We ran r²SCAN on the CaBi2S2F4 (0 0 1) surface in I4/mmm and found that its surface energy is 0.54 J m⁻².
We ran r²SCAN on the K8NaAg7Bi8Cl40 (1 0 0) surface in C2 and found that its surface energy is 0.18 J m⁻².
We ran HSE06 on triclinic ZnMoO4 and found that its calculated band gap E_g is 5.10 eV. When it is measured, the optical gap is 3.96 eV (roughly, as the cut-off of a 2 mm thickness, at an unstated temperature, by optical transmission, on a single crystal).
When SrP2O6 in P21/c is calculated with HSE06, the calculated E_g^dir is 7.50 eV, the calculated band gap with SOC is 7.48 eV, the mass density is 3.20 g/cm3 and the energy above the lowest-energy combination of other phases is -24 meV per atom. Measurements on SrP2O6 (amorphous) find an optical gap of 6.8 eV (metaphosphate glass, thin sample, edge at 180 nm, VUV transmission edge) and a density of 3.15 g/cm³ (melt-quenched glass).
We ran r2SCAN+rVV10 on La4Mg3Sn in R-3m and found that its ΔE_f is -0.32 eV atom⁻¹.
We ran r²SCAN on D8m V5Si3 and found that its average vacancy-set energy is 2.40 eV.
We ran r2SCAN+rVV10 on Au2Bi3 in P63/mmc and found that its mass density is 12.56 g/cm3, its energy above the lowest-energy combination of other phases is 28 meV per atom, its E_coh is 3.03 eV atom⁻¹ and its Fermi-level density of states is 0.37 per eV per atom.
When KSrBiHfO6 in F-43m is calculated with HSE06, the calculated E_g^dir is 3.47 eV, the mass density is 7.21 g/cm3 and the energy above the lowest-energy combination of other phases is 33 meV per atom.
We ran r²SCAN on the (211) surface of CoSn2 in I4/mcm and found that its surface energy is 0.78 J m⁻².
We ran r2SCAN+rVV10 on GdMgIn in P-62m and found that its mass density is 6.40 g/cm3, its energy above the lowest-energy combination of other phases is -52 meV per atom, its E_coh is 3.40 eV atom⁻¹ and its Fermi-level density of states is 0.14 per eV per atom.
When CuAsSe in Pnma is calculated with r2SCAN+rVV10, the total magnetic moment per atom is 0.00 μB/atom.
When monoclinic Li2ZrO3 in C2/c is calculated with DD-RSH-CAM with spin-orbit coupling, the calculated DD-RSH-CAM minimum direct gap minus fundamental gap is 0.00 eV.
When the ordered Bi2Se1.5S1.5 (0 1 2) surface in Pmc21 is calculated with r2SCAN+D4, the surface energy is 0.36 J m⁻².
When the CuIn2AsTe2 (1 1 6) surface in I-4m2 is calculated with r2SCAN+rVV10, the semilocal IP is 4.74 eV and the semilocal electron affinity χ = E_vac − E_C is 4.46 eV.
We ran r2SCANh on PbMg8Hg3S12 in P1 and found that its ΔE_f is -1.20 eV atom⁻¹.
We ran r²SCAN on Va(C)^{×} in Ti2V2C3 in C2/m (C-rich growth conditions) and found that its ΔE_f is 2.08 eV.
When the Tb2Ir2Cu (1 1 2) surface in Immm is calculated with RPA, on RPBE's structures, the adsorption energy of CO in the random phase approximation is -1.91 eV.
We ran PBEsol on V3AsN in Cmcm and found that its volume is 11.6 Å3/atom.
We ran r2SCAN+rVV10 on stannite CuZn2GaSe4 in I-42m and found that its area fraction of {001} facets in the Wulff shape is 2.2 %.
When HgGa4Sb4Te in R3m is calculated with HSE06, the ΔE_f is -0.25 eV atom⁻¹.
When Sc3GeN2 in P63/mmc is calculated with HSE06, the total magnetic moment per atom is 0.00 μB/atom.
When the (010) surface of CoIn16Si15O48 in P312 is calculated with r²SCAN, the surface energy is 0.98 J m⁻².
We ran HSE06 with spin-orbit coupling where it matters, averaged at 300 K on ordered Cd0.75Zn0.25Te in I-42m and found that its HSE06 mean hole effective mass m_h* is 0.53 m₀.
We ran r²SCAN on FeCo5Ga4 in P4/mmm and found that its total magnetic moment per atom is 0.51 μB/atom.
We ran r²SCAN on CaCu2Sn2 in P4/nmm and found that its ΔE_f is -0.31 eV atom⁻¹.
When ZrHg3 in Pm-3m is calculated with PBEsol, the total magnetic moment per atom is 0.00 μB/atom.
When Al2Sn2O7 in C2/c is calculated with DD-r2SCANH with spin-orbit coupling, the calculated band gap E_g is 5.62 eV.
When VNiGa in P4mm is calculated with r²SCAN, the weighted surface energy γ̄ (Wulff shape) is 1.69 J m⁻², the Wulff area ratio A_{hkl}/A_total for the dominant form is 37 %, the flatness of the equilibrium crystal habit is 1, the elongation of the Wulff shape is 1.08, the Wulff shape sphericity Ψ is 0.93 and the formation energy of a 5-nanometer particle is -0.078 eV atom⁻¹.
When the (001) surface of Ti4CO5 in C2/m is calculated with the study of adsorption in HSE06 (starting from r2SCAN's structures), the E_ad of H using HSE06 is -0.47 eV.
When ScTiO in P4/nmm is calculated with r²SCAN, the elongation of the Wulff shape is 1, the flatness of the equilibrium crystal habit is 1.17, the Wulff area ratio A_{hkl}/A_total for the dominant form is 45.7 %, the weighted surface energy γ̄ (Wulff shape) is 1.38 J m⁻² and the formation energy of a 5-nanometer particle is -1.956 eV atom⁻¹.
When Ga2GeTe2 in P3m1 is calculated with r2SCAN+D4, the total magnetic moment per atom is 0.00 μB/atom.
When FeAlTiO5 in Cm is calculated with r2SCAN+U, the largest site-resolved magnetic moment is 3.80 μB, the μ_0M_s is 0.00 T and the min(E_non-FM) − E_FM is -182 meV per magnetic atom.